First-principles data

CdSiN2 (space group Pna2_1)
functional: HSE06
κ_L along a at 300 K (HSE06, BTE): 25.27 W m⁻¹ K⁻¹
bb component of the lattice thermal conductivity tensor at 300 K (BTE with HSE06 force constants): 28.07 W m⁻¹ K⁻¹
c-axis lattice thermal conductivity at 300 K from the Boltzmann transport equation with HSE06: 30.16 W m⁻¹ K⁻¹
HSE06 BTE mean free path Λ_50 at 50% thermal conductivity accumulation at 300 K: 429.7 nm
isotropic average of κ_l at 300 K in the absence of isotopic disorder (HSE06 Boltzmann transport calculation): 29.03 W m⁻¹ K⁻¹
relative contribution of four-phonon processes to the scattering of heat-carrying modes at 300 K, from the Boltzmann transport equation with HSE06: 4.9 %

Sr2GdRuO6 (space group P2_1/c)
functional: HSE06
remark: without scattering by spins
κ_L along a at 300 K (HSE06, BTE): 2.61 W m⁻¹ K⁻¹
bb component of the lattice thermal conductivity tensor at 300 K (BTE with HSE06 force constants): 2.69 W m⁻¹ K⁻¹
c-axis lattice thermal conductivity at 300 K from the Boltzmann transport equation with HSE06: 2.58 W m⁻¹ K⁻¹
isotropic average of κ_l at 300 K in the absence of isotopic disorder (HSE06 Boltzmann transport calculation): 2.72 W m⁻¹ K⁻¹
lattice contribution to the thermal conductivity at 300 K, maximum over all directions (Boltzmann transport, HSE06): 2.98 W m⁻¹ K⁻¹

MgInF5 (space group C2/c)
functional: HSE06
κ_L along a at 300 K (HSE06, BTE): 3.77 W m⁻¹ K⁻¹
bb component of the lattice thermal conductivity tensor at 300 K (BTE with HSE06 force constants): 2.43 W m⁻¹ K⁻¹
c-axis lattice thermal conductivity at 300 K from the Boltzmann transport equation with HSE06: 2.05 W m⁻¹ K⁻¹
HSE06 BTE mean free path Λ_50 at 50% thermal conductivity accumulation at 300 K: 12.7 nm
isotropic average of κ_l at 300 K in the absence of isotopic disorder (HSE06 Boltzmann transport calculation): 2.89 W m⁻¹ K⁻¹
relative contribution of four-phonon processes to the scattering of heat-carrying modes at 300 K, from the Boltzmann transport equation with HSE06: 19.5 %

chalcopyrite ZnSiAs2
functional: HSE06
κ_L along a at 300 K (HSE06, BTE): 21.18 W m⁻¹ K⁻¹
bb component of the lattice thermal conductivity tensor at 300 K (BTE with HSE06 force constants): 21.18 W m⁻¹ K⁻¹
c-axis lattice thermal conductivity at 300 K from the Boltzmann transport equation with HSE06: 20.76 W m⁻¹ K⁻¹
HSE06 BTE mean free path Λ_50 at 50% thermal conductivity accumulation at 300 K: 268.2 nm
isotropic average of κ_l at 300 K in the absence of isotopic disorder (HSE06 Boltzmann transport calculation): 21.84 W m⁻¹ K⁻¹
relative contribution of four-phonon processes to the scattering of heat-carrying modes at 300 K, from the Boltzmann transport equation with HSE06: 9.3 %
observed: thermal conductivity 14 W/(m K) (300 K)

ordered Mg0.8Hg0.2S (space group R3m)
functional: HSE06
κ_L along a at 300 K (HSE06, BTE): 11.02 W m⁻¹ K⁻¹
bb component of the lattice thermal conductivity tensor at 300 K (BTE with HSE06 force constants): 11.02 W m⁻¹ K⁻¹
c-axis lattice thermal conductivity at 300 K from the Boltzmann transport equation with HSE06: 1.60 W m⁻¹ K⁻¹
HSE06 BTE mean free path Λ_50 at 50% thermal conductivity accumulation at 300 K: 25.3 nm
isotropic average of κ_l at 300 K in the absence of isotopic disorder (HSE06 Boltzmann transport calculation): 8.21 W m⁻¹ K⁻¹
relative contribution of four-phonon processes to the scattering of heat-carrying modes at 300 K, from the Boltzmann transport equation with HSE06: 17.2 %

Cu3ZnV4O14 (space group P1)
functional: HSE06
remark: without scattering by spins
κ_L along a at 300 K (HSE06, BTE): 1.72 W m⁻¹ K⁻¹
bb component of the lattice thermal conductivity tensor at 300 K (BTE with HSE06 force constants): 1.66 W m⁻¹ K⁻¹
c-axis lattice thermal conductivity at 300 K from the Boltzmann transport equation with HSE06: 2.32 W m⁻¹ K⁻¹
isotropic average of κ_l at 300 K in the absence of isotopic disorder (HSE06 Boltzmann transport calculation): 1.80 W m⁻¹ K⁻¹
lattice contribution to the thermal conductivity at 300 K, maximum over all directions (Boltzmann transport, HSE06): 2.34 W m⁻¹ K⁻¹

rutile GeO2 (space group P42/mnm)
functional: HSE06
κ_L along a at 300 K (HSE06, BTE): 38.29 W m⁻¹ K⁻¹
bb component of the lattice thermal conductivity tensor at 300 K (BTE with HSE06 force constants): 38.29 W m⁻¹ K⁻¹
c-axis lattice thermal conductivity at 300 K from the Boltzmann transport equation with HSE06: 62.81 W m⁻¹ K⁻¹
HSE06 BTE mean free path Λ_50 at 50% thermal conductivity accumulation at 300 K: 64.1 nm
isotropic average of κ_l at 300 K in the absence of isotopic disorder (HSE06 Boltzmann transport calculation): 48.94 W m⁻¹ K⁻¹
relative contribution of four-phonon processes to the scattering of heat-carrying modes at 300 K, from the Boltzmann transport equation with HSE06: 2.0 %
observed: GeO2 (P42/mnm): thermal conductivity 52.9 W/(m K) (film, 1100 nm, along c, 300 K, time-domain thermoreflectance)

PbFCl-type SrBrF
functional: HSE06
κ_L along a at 300 K (HSE06, BTE): 2.55 W m⁻¹ K⁻¹
bb component of the lattice thermal conductivity tensor at 300 K (BTE with HSE06 force constants): 2.55 W m⁻¹ K⁻¹
c-axis lattice thermal conductivity at 300 K from the Boltzmann transport equation with HSE06: 1.25 W m⁻¹ K⁻¹
HSE06 BTE mean free path Λ_50 at 50% thermal conductivity accumulation at 300 K: 5.7 nm
isotropic average of κ_l at 300 K in the absence of isotopic disorder (HSE06 Boltzmann transport calculation): 2.13 W m⁻¹ K⁻¹
relative contribution of four-phonon processes to the scattering of heat-carrying modes at 300 K, from the Boltzmann transport equation with HSE06: 13.7 %

Ruddlesden-Popper Ba2ZrO4 (space group I4/mmm)
functional: HSE06
κ_L along a at 300 K (HSE06, BTE): 3.52 W m⁻¹ K⁻¹
bb component of the lattice thermal conductivity tensor at 300 K (BTE with HSE06 force constants): 3.52 W m⁻¹ K⁻¹
c-axis lattice thermal conductivity at 300 K from the Boltzmann transport equation with HSE06: 2.65 W m⁻¹ K⁻¹
HSE06 BTE mean free path Λ_50 at 50% thermal conductivity accumulation at 300 K: 6.5 nm
isotropic average of κ_l at 300 K in the absence of isotopic disorder (HSE06 Boltzmann transport calculation): 3.24 W m⁻¹ K⁻¹
relative contribution of four-phonon processes to the scattering of heat-carrying modes at 300 K, from the Boltzmann transport equation with HSE06: 21.1 %

CuInTeS (space group I2_12_12_1)
functional: HSE06
κ_L along a at 300 K (HSE06, BTE): 4.92 W m⁻¹ K⁻¹
bb component of the lattice thermal conductivity tensor at 300 K (BTE with HSE06 force constants): 4.55 W m⁻¹ K⁻¹
c-axis lattice thermal conductivity at 300 K from the Boltzmann transport equation with HSE06: 4.22 W m⁻¹ K⁻¹
HSE06 BTE mean free path Λ_50 at 50% thermal conductivity accumulation at 300 K: 91.4 nm
isotropic average of κ_l at 300 K in the absence of isotopic disorder (HSE06 Boltzmann transport calculation): 4.60 W m⁻¹ K⁻¹
4ph share of heat-carrying phonon scattering at T = 300 K in HSE06: 16.7 %

Ba2Cu7(AsO4)6 (space group P-1)
functional: HSE06
remark: without scattering by spins
κ_L along a at 300 K (HSE06, BTE): 2.08 W m⁻¹ K⁻¹
bb component of the lattice thermal conductivity tensor at 300 K (BTE with HSE06 force constants): 1.43 W m⁻¹ K⁻¹
c-axis lattice thermal conductivity at 300 K from the Boltzmann transport equation with HSE06: 1.79 W m⁻¹ K⁻¹
isotropic average of κ_l at 300 K in the absence of isotopic disorder (HSE06 Boltzmann transport calculation): 1.77 W m⁻¹ K⁻¹
lattice contribution to the thermal conductivity at 300 K, maximum over all directions (Boltzmann transport, HSE06): 2.11 W m⁻¹ K⁻¹

ZnGaAsS (space group R3m)
functional: HSE06
κ_L along a at 300 K (HSE06, BTE): 20.16 W m⁻¹ K⁻¹
bb component of the lattice thermal conductivity tensor at 300 K (BTE with HSE06 force constants): 20.16 W m⁻¹ K⁻¹
c-axis lattice thermal conductivity at 300 K from the Boltzmann transport equation with HSE06: 19.70 W m⁻¹ K⁻¹
HSE06 BTE mean free path Λ_50 at 50% thermal conductivity accumulation at 300 K: 204.4 nm
isotropic average of κ_l at 300 K in the absence of isotopic disorder (HSE06 Boltzmann transport calculation): 20.56 W m⁻¹ K⁻¹
relative contribution of four-phonon processes to the scattering of heat-carrying modes at 300 K, from the Boltzmann transport equation with HSE06: 9.5 %

ZnBeSe2 (space group I-42d)
functional: HSE06
κ_L along a at 300 K (HSE06, BTE): 17.90 W m⁻¹ K⁻¹
bb component of the lattice thermal conductivity tensor at 300 K (BTE with HSE06 force constants): 17.90 W m⁻¹ K⁻¹
c-axis lattice thermal conductivity at 300 K from the Boltzmann transport equation with HSE06: 18.21 W m⁻¹ K⁻¹
HSE06 BTE mean free path Λ_50 at 50% thermal conductivity accumulation at 300 K: 173.5 nm
isotropic average of κ_l at 300 K in the absence of isotopic disorder (HSE06 Boltzmann transport calculation): 19.30 W m⁻¹ K⁻¹
relative contribution of four-phonon processes to the scattering of heat-carrying modes at 300 K, from the Boltzmann transport equation with HSE06: 7.8 %

pseudobrookite MgTi2O5
functional: HSE06
κ_L along a at 300 K (HSE06, BTE): 10.94 W m⁻¹ K⁻¹
bb component of the lattice thermal conductivity tensor at 300 K (BTE with HSE06 force constants): 9.15 W m⁻¹ K⁻¹
c-axis lattice thermal conductivity at 300 K from the Boltzmann transport equation with HSE06: 9.70 W m⁻¹ K⁻¹
HSE06 BTE mean free path Λ_50 at 50% thermal conductivity accumulation at 300 K: 72.9 nm
isotropic average of κ_l at 300 K in the absence of isotopic disorder (HSE06 Boltzmann transport calculation): 9.97 W m⁻¹ K⁻¹
relative contribution of four-phonon processes to the scattering of heat-carrying modes at 300 K, from the Boltzmann transport equation with HSE06: 6.9 %

Sc2GaP (space group Cmcm)
functional: HSE06
remark: without scattering by electrons; metallic, and in good metals electrons carry most of the heat; the lattice part leaves out scattering by electrons, so may be too high
κ_L along a at 300 K (HSE06, BTE): 12.86 W m⁻¹ K⁻¹
bb component of the lattice thermal conductivity tensor at 300 K (BTE with HSE06 force constants): 5.11 W m⁻¹ K⁻¹
c-axis lattice thermal conductivity at 300 K from the Boltzmann transport equation with HSE06: 15.09 W m⁻¹ K⁻¹
isotropic average of κ_l at 300 K in the absence of isotopic disorder (HSE06 Boltzmann transport calculation): 11.11 W m⁻¹ K⁻¹
lattice contribution to the thermal conductivity at 300 K, maximum over all directions (Boltzmann transport, HSE06): 15.09 W m⁻¹ K⁻¹

IrP3O9 (space group P-1)
functional: HSE06
κ_L along a at 300 K (HSE06, BTE): 6.40 W m⁻¹ K⁻¹
bb component of the lattice thermal conductivity tensor at 300 K (BTE with HSE06 force constants): 4.82 W m⁻¹ K⁻¹
c-axis lattice thermal conductivity at 300 K from the Boltzmann transport equation with HSE06: 5.91 W m⁻¹ K⁻¹
HSE06 BTE mean free path Λ_50 at 50% thermal conductivity accumulation at 300 K: 34.7 nm
isotropic average of κ_l at 300 K in the absence of isotopic disorder (HSE06 Boltzmann transport calculation): 5.77 W m⁻¹ K⁻¹
relative contribution of four-phonon processes to the scattering of heat-carrying modes at 300 K, from the Boltzmann transport equation with HSE06: 31.7 %

wolframite-type ScNbO4
functional: HSE06
κ_L along a at 300 K (HSE06, BTE): 8.80 W m⁻¹ K⁻¹
bb component of the lattice thermal conductivity tensor at 300 K (BTE with HSE06 force constants): 5.90 W m⁻¹ K⁻¹
c-axis lattice thermal conductivity at 300 K from the Boltzmann transport equation with HSE06: 10.81 W m⁻¹ K⁻¹
HSE06 BTE mean free path Λ_50 at 50% thermal conductivity accumulation at 300 K: 24.1 nm
isotropic average of κ_l at 300 K in the absence of isotopic disorder (HSE06 Boltzmann transport calculation): 8.51 W m⁻¹ K⁻¹
relative contribution of four-phonon processes to the scattering of heat-carrying modes at 300 K, from the Boltzmann transport equation with HSE06: 3.9 %

Hf(SO4)2 (space group Pnma)
functional: HSE06
κ_L along a at 300 K (HSE06, BTE): 1.13 W m⁻¹ K⁻¹
bb component of the lattice thermal conductivity tensor at 300 K (BTE with HSE06 force constants): 1.57 W m⁻¹ K⁻¹
c-axis lattice thermal conductivity at 300 K from the Boltzmann transport equation with HSE06: 1.20 W m⁻¹ K⁻¹
HSE06 BTE mean free path Λ_50 at 50% thermal conductivity accumulation at 300 K: 9.1 nm
isotropic average of κ_l at 300 K in the absence of isotopic disorder (HSE06 Boltzmann transport calculation): 1.31 W m⁻¹ K⁻¹
relative contribution of four-phonon processes to the scattering of heat-carrying modes at 300 K, from the Boltzmann transport equation with HSE06: 29.7 %

YGaN2 (space group Pmc2_1)
functional: HSE06
κ_L along a at 300 K (HSE06, BTE): 19.45 W m⁻¹ K⁻¹
bb component of the lattice thermal conductivity tensor at 300 K (BTE with HSE06 force constants): 12.06 W m⁻¹ K⁻¹
c-axis lattice thermal conductivity at 300 K from the Boltzmann transport equation with HSE06: 20.74 W m⁻¹ K⁻¹
HSE06 BTE mean free path Λ_50 at 50% thermal conductivity accumulation at 300 K: 45.1 nm
isotropic average of κ_l at 300 K in the absence of isotopic disorder (HSE06 Boltzmann transport calculation): 17.55 W m⁻¹ K⁻¹
relative contribution of four-phonon processes to the scattering of heat-carrying modes at 300 K, from the Boltzmann transport equation with HSE06: 6.0 %

ordered CdTe0.25S0.75 (space group R3m)
functional: HSE06
κ_L along a at 300 K (HSE06, BTE): 5.70 W m⁻¹ K⁻¹
bb component of the lattice thermal conductivity tensor at 300 K (BTE with HSE06 force constants): 5.70 W m⁻¹ K⁻¹
c-axis lattice thermal conductivity at 300 K from the Boltzmann transport equation with HSE06: 4.66 W m⁻¹ K⁻¹
HSE06 BTE mean free path Λ_50 at 50% thermal conductivity accumulation at 300 K: 76.5 nm
isotropic average of κ_l at 300 K in the absence of isotopic disorder (HSE06 Boltzmann transport calculation): 5.50 W m⁻¹ K⁻¹
4ph share of heat-carrying phonon scattering at T = 300 K in HSE06: 26.4 %

Rb2NaMnF6 (space group I4/mmm)
functional: HSE06
remark: without scattering by spins
κ_L along a at 300 K (HSE06, BTE): 1.35 W m⁻¹ K⁻¹
bb component of the lattice thermal conductivity tensor at 300 K (BTE with HSE06 force constants): 1.35 W m⁻¹ K⁻¹
c-axis lattice thermal conductivity at 300 K from the Boltzmann transport equation with HSE06: 1.48 W m⁻¹ K⁻¹
isotropic average of κ_l at 300 K in the absence of isotopic disorder (HSE06 Boltzmann transport calculation): 1.40 W m⁻¹ K⁻¹
lattice contribution to the thermal conductivity at 300 K, maximum over all directions (Boltzmann transport, HSE06): 1.48 W m⁻¹ K⁻¹

monoclinic ZrO2
functional: HSE06
κ_L along a at 300 K (HSE06, BTE): 10.37 W m⁻¹ K⁻¹
bb component of the lattice thermal conductivity tensor at 300 K (BTE with HSE06 force constants): 10.76 W m⁻¹ K⁻¹
c-axis lattice thermal conductivity at 300 K from the Boltzmann transport equation with HSE06: 9.29 W m⁻¹ K⁻¹
HSE06 BTE mean free path Λ_50 at 50% thermal conductivity accumulation at 300 K: 24.8 nm
isotropic average of κ_l at 300 K in the absence of isotopic disorder (HSE06 Boltzmann transport calculation): 10.31 W m⁻¹ K⁻¹
relative contribution of four-phonon processes to the scattering of heat-carrying modes at 300 K, from the Boltzmann transport equation with HSE06: 4.0 %
observed: thermal conductivity 7.1 W/(m K) (monoclinic, ceramic, 298 K, undoped)